Simulation summary

hafnium silicate (space group P$\bar{3}$m1, trigonal)
functional: PET-OMAD-S (machine-learned potential)
volume per atom: 22 Å3/atom
lab value: HfSiO4 (I41/amd): volume = 10.73 Å³/atom (diffraction)